NbW3O8 (P2/m); DFT (PBE); ⟨d⟩ from the W site to its 6 NNs 2.033 angstrom
rutile SnO2 (P42/mnm); DFT (PBEsol); bulk modulus B 194 GPa; vs lab value: bulk modulus 203 GPa (polycrystal, ultrasonic)
GeSi5N8 (R-3m); DFT (PBE); lattice constant a 5.561 angstrom; lattice parameter c 13.69 angstrom; mass density 4.418 g/cm^3; average nearest-neighbor distance 1.828 angstrom
InAl2P3 (P3m1); PBE+D3(BJ); calculated Eg (direct) 1.754 eV
CaCdZnS3 (P3m1); GW (G0W0@PBE); calculated bandgap energy 2.52 eV
hexagonal diamond (C), -1% (0001) biaxial strain; DFT (PBEsol); calculated Eg (direct) 5.068 eV; vs lab value: unstrained C (diamond, Fd-3m): smallest direct gap 7.5 eV (approximate)
ordered Ge0.75Si0.25O2 (R-3), +1.2% (0001) biaxial strain; DFT-LDA; calculated Eg (direct) 1.468 eV
Li2MnO2F (Cc), -1% (001) biaxial strain; DFT (PBEsol); calculated bandgap energy 0.27 eV
HfMo3N4 (P-3m1), +2.25% shear strain between [1-100] and [0001]; DFT (PBEsol); average nearest-neighbor distance 2.159 angstrom; minimum distance from N to its nearest neighbors 2.143 angstrom; maximum first-shell N–neighbour separation r_max 2.258 angstrom
Mo2SSe2Te (Pm); rev-vdW-DF2; direction-averaged hole mass mh (harmonic mean) 1.133 m_0
Mg3Ag4In (R-3m), (0001)-plane biaxial strain: +1%, cell clamped out of plane; DFT (PBE); N(E) within ~0.2 eV of EF 0.257 states/eV per atom
BaFCl (F-43m); PET-OMAD-S (machine-learned potential); frequency of the lowest Γ-point optical mode (negative values denote imaginary frequencies) 72.39 cm-1
Hf4S2Se3Te3 (P3m1), -2% uniaxial strain along [1-100]; DFT-LDA; N(E) within ~0.4 eV of EF 0.226 states/eV per atom
CaBi2 (Cmcm); DFT (PBEsol); lattice constant a 4.723 angstrom; b-axis lattice constant 16.78 angstrom; lattice parameter c 4.523 angstrom; mass density 8.486 g/cm^3; average nearest-neighbor distance 3.255 angstrom; vs lab value: a = 4.721, c = 4.619 Å (ZrSi2-type orthorhombic, 273 K, Cmcm setting, powder X-ray diffraction, on the paper's own axes)
Pd2Te2SeS (Pm); DFT (PBE); volume per atom 21.9 Å³/atom
SrTi2HfO6 (P4/mmm); r2SCAN meta-GGA; volume per atom 11.5 Å³/atom
GaPO4 (I-4); GLLB-SC; calculated bandgap energy 8.42 eV; vs lab value: GaPO4 (P3121): band gap 7.1 eV
Mg2Hg2SeTe3 (Cm); DFT (PBE); mass density 5.607 g/cm^3; average nearest-neighbor distance 2.756 angstrom; lattice constant a 16.86 angstrom; b-axis lattice constant 4.576 angstrom; lattice parameter c 7.932 angstrom; cell angle beta (conventional cell) 118.1 °
TaVN2 (Amm2), +0.8% biaxial strain in the (001) plane; PET-OMat-S (machine-learned potential); E(ε) − E(0) 2.870 meV atom⁻¹; avg. in-plane stress (+ = tension) 5.798 GPa
CdZnO2 (R3m), +3% uniaxial strain along [0001], other dimensions held; WC; calculated bandgap energy 0.00 eV
Rb6O2ClI (P4/mmm); DFT (PBE); volume per atom 35.1 Å³/atom
SnCdS2 (P-6m2); rev-vdW-DF2; volume per atom 30.9 Å³/atom
BeHgZn2Te4 (C2); DFT (PBEsol); mass density 6.328 g/cm^3; average nearest-neighbor distance 2.591 angstrom; lattice constant a 8.549 angstrom; b-axis lattice constant 24.44 angstrom; lattice parameter c 6.043 angstrom; cell angle beta (conventional cell) 135.0 °
CuAgInSn (P3m1), +1% (10-10) biaxial strain; MACE-MPA-0 (machine-learned potential); E(ε) − E(0) 0.908 meV atom⁻¹; avg. in-plane stress (+ = tension) 0.631 GPa
Ga2AlSb3 (I-4m2), -2% biaxial strain in the (001) plane; HSE06@PBE; calculated bandgap energy 1.21 eV
SbVBi2I2 (P-6m2); PBE+D3(BJ); volume per atom 28.5 Å³/atom
Y4Cr3B6 (R-3m); DFT (PBE); largest local spin magnetic moment μ_spin 2.000 μ_B
Li2PtH4 (I4/mmm); DFT (PBEsol); polycrystalline shear modulus in the Voigt-Reuss-Hill approximation 16.25 GPa; Young's modulus E in the Hill approximation 42.38 GPa; elastic constant C11 94.37 GPa; elastic constant C12 9.07 GPa; elastic constant C13 12.52 GPa
CdTe (P6422), +1% uniaxial strain along [0001]; DFT (PBEsol); E(ε) − E(0) 0.389 meV atom⁻¹; uniaxial tensile stress (negative in compression) 0.438 GPa
rutile TaO2 (P42/mnm); DFT (PBE); N(E) within ~0.2 eV of EF 0.401 states/eV per atom
ordered GaTe0.5Se0.5 (P-6m2), P-6m2 ordering, 5% unlike pairs; HSE06@PBE; calculated bandgap energy 0.91 eV; vs lab value: GaTe0.5Se0.5 (alloy, monoclinic, C2/m): band gap 1.8 eV (nanostructure, photoluminescence)
InPS4 (I-4), +2% biaxial strain in the (001) plane, other dimensions held; RPBE+D3(BJ); calculated Eg (direct) 2.457 eV; vs lab value: unstrained InPS4 (I-4): band gap 3.44 eV